r2SCAN meta-GGA predicts that CsH2PO4 in P21/m (-1.5% uniaxial strain along [001]) (remark: without LO-TO splitting) has a highest Γ-point phonon frequency of 2951 cm⁻¹. In experiments on unstrained CsH2PO4 (P21), the highest zone-centre phonon is 2680 cm⁻¹ (80 K, Raman).
DFT (PBE) predicts that AuYO2 in P6_3/mmc (remark: without LO-TO splitting) has a highest Γ-point phonon frequency of 655 cm⁻¹.
DFT (PBE) predicts that TiCaO3 in R3m (on the lattice of SrTiO3) (remark: without LO-TO splitting) has a highest Γ-point phonon frequency of 590 cm⁻¹.
PET-OMAD-S (machine-learned potential) predicts that CuAu-ordered AlInAs2 in P-4m2 (+0.8% uniaxial strain along [110]) (remark: without LO-TO splitting) has a highest Γ-point phonon frequency of 338 cm⁻¹.
DFT (PBE) gives wurtzite AlSb (+1.5% shear strain between [11-20] and [0001]) (remark: without LO-TO splitting) a highest Γ-point phonon frequency of 311 cm⁻¹. As measured, unstrained AlSb (F-43m) has a highest zone-centre phonon of 319 cm⁻¹ (infrared reststrahlen reflectivity).
MACE-MPA-0+D3(BJ) (machine-learned potential) gives hexagonal Gd2O3 in P-3m1 (remark: without LO-TO splitting) a highest Γ-point phonon frequency of 464 cm⁻¹. In the lab, Gd2O3 (Ia-3) shows a highest zone-centre phonon of 569 cm⁻¹ (powder, Raman).
PBE+D3(BJ) predicts that Al2NP in R3m (-0.5% uniaxial strain along [11-20]) (remark: without LO-TO splitting) has a highest Γ-point phonon frequency of 646 cm⁻¹.
EAM (force field) predicts that TiAl2 in Fm-3m (remark: without LO-TO splitting) has a highest Γ-point phonon frequency of 220 cm⁻¹.
MACE-MPA-0 (machine-learned potential) predicts that Pb4SSe2Te in Pmm2 (remark: without LO-TO splitting) has a highest Γ-point phonon frequency of 185 cm⁻¹.
DFT (PBE) predicts that GaInCu2O4 in P-3m1 (remark: without LO-TO splitting) has a highest Γ-point phonon frequency of 699 cm⁻¹.
SevenNet-l3i5 (machine-learned potential) gives VAu3Se3S in R3m (remark: without LO-TO splitting) a highest Γ-point phonon frequency of 378 cm⁻¹.
PET-OMat-S (machine-learned potential) gives Pt4Ga7Al in Amm2 (remark: without LO-TO splitting) a highest Γ-point phonon frequency of 248 cm⁻¹.
DFT (PBEsol) gives ZnHgS2 in P3m1 (-3.6% biaxial strain in the (0001) plane, other dimensions held) (remark: without LO-TO splitting) a highest Γ-point phonon frequency of 361 cm⁻¹.
DFT (PBEsol) gives a 2D slab of GeBi2Te4 (+2% biaxial strain in its plane) (remark: without LO-TO splitting) a highest Γ-point phonon frequency of 149 cm⁻¹.
GFN1-xTB (tight binding) predicts that GaP (remark: without LO-TO splitting) has a highest Γ-point phonon frequency of 300 cm⁻¹. As measured, GaP (F-43m) has a highest zone-centre phonon of 366 cm⁻¹ (300 K, infrared reflectivity).
GFN1-xTB (tight binding) predicts that BN in P6_3/mmc (+2% biaxial strain in the (0001) plane, other dimensions held) (remark: without LO-TO splitting) has a highest Γ-point phonon frequency of 1140 cm⁻¹. In experiments on unstrained BN (hexagonal, AA' stacking, P63/mmc), the highest zone-centre phonon is 1367 cm⁻¹ (infrared spectroscopy).
SevenNet-0 (machine-learned potential) predicts that LuLaO3 in P3m1 (-2.4% biaxial strain in the (0001) plane) (remark: without LO-TO splitting) has a highest Γ-point phonon frequency of 519 cm⁻¹.
GFN1-xTB (tight binding) predicts that SiGe in Pmma (+1.2% biaxial strain in the (100) plane) (remark: without LO-TO splitting) has a highest Γ-point phonon frequency of 426 cm⁻¹. In the lab, Si0.5Ge0.5 (diamond-type random alloy, Fd-3m) shows a highest zone-centre phonon of 490 cm⁻¹ (film, 300 K, Raman scattering).
DFT (PBEsol) predicts that rock-salt CsCl in Fm-3m (+2% uniaxial strain along [110]) (remark: without LO-TO splitting) has a highest Γ-point phonon frequency of 99 cm⁻¹. Measurements on CsCl (Pm-3m) find a highest zone-centre phonon of 101 cm⁻¹ (film, far-infrared transmission).
PET-OMat-S (machine-learned potential) gives rock-salt TiC in Fm-3m (at 6 GPa) (remark: without LO-TO splitting) a highest Γ-point phonon frequency of 493 cm⁻¹.
MACE-MPA-0 (machine-learned potential) gives AlIr4Ti in F-43m (remark: without LO-TO splitting) a highest Γ-point phonon frequency of 285 cm⁻¹.
MACE-MPA-0 (machine-learned potential) gives TiZrPb2O6 in P4/mmm (remark: without LO-TO splitting) a highest Γ-point phonon frequency of 749 cm⁻¹.
DFT (PBE) predicts that antifluorite Li2S in Fm-3m (remark: without LO-TO splitting) has a highest Γ-point phonon frequency of 372 cm⁻¹. In experiments on Li2S (Fm-3m), the highest zone-centre phonon is 373 cm⁻¹ (powder, Raman spectroscopy).
EAM (force field) predicts that L10 FeNi (-3% biaxial strain in the (001) plane) (remark: without LO-TO splitting) has a highest Γ-point phonon frequency of 490 cm⁻¹.
MACE-MPA-0+D3(BJ) (machine-learned potential) gives ZrAl2SrO6 in I-42m (remark: without LO-TO splitting) a highest Γ-point phonon frequency of 754 cm⁻¹.
GFN1-xTB (tight binding) gives SiSn in Fmmm (remark: doubtful: it relaxed to a cell whose proportions differ from the given one's by over 8%; without LO-TO splitting) a highest Γ-point phonon frequency of 496 cm⁻¹.
PBE+D3(BJ) predicts that KPb2PCl2 in P-6m2 (at 2 GPa) (remark: without LO-TO splitting) has a highest Γ-point phonon frequency of 256 cm⁻¹.
MACE-MPA-0+D3(BJ) (machine-learned potential) predicts that AuSe2NbO7 in Cmcm (remark: without LO-TO splitting) has a highest Γ-point phonon frequency of 828 cm⁻¹.
LAK gives ReO3-type WO3 (+3% biaxial strain in the (001) plane) (remark: without LO-TO splitting) a highest Γ-point phonon frequency of 574 cm⁻¹.
Stillinger-Weber (force field) predicts that HgCd5S6 in P3m1 (on the lattice of Cd5HgSe6) (remark: without LO-TO splitting) has a highest Γ-point phonon frequency of 347 cm⁻¹.
DFT (PBEsol) gives hexagonal La2O3 in P-3m1 (-3% biaxial strain in the (0001) plane) (remark: without LO-TO splitting) a highest Γ-point phonon frequency of 446 cm⁻¹. Experiment gives unstrained La2O3 (P-3m1) a highest zone-centre phonon of 408 cm⁻¹ (single crystal, Raman spectroscopy).
MACE-MPA-0 (machine-learned potential) gives PbSrHfTiO6 in F-43m (remark: without LO-TO splitting) a highest Γ-point phonon frequency of 796 cm⁻¹.